Computed values

| crystal | symmetry | system | functional | V/N [Å³ per atom] | lab value |
|---|---|---|---|---|---|
| C3H2F6O4S2 | P21, No. 4 | under 1 GPa pressure | MACE-MPA-0+D3(BJ) (machine-learned potential) | 12.8 | C3H2F6O4S2 (P21) at ambient pressure: volume = 13.13 Å³/atom (294 K, diffraction) |
| Fe8Rh3Pt2Ni3 | Amm2 | - | DFT (PBEsol) | 12.2 | - |
| Ge3Si7 | Cm, No. 8 | - | r2SCAN meta-GGA | 20.8 | - |
| AuAgNi2In | R3m, No. 160 | - | OFR2 | 15.4 | - |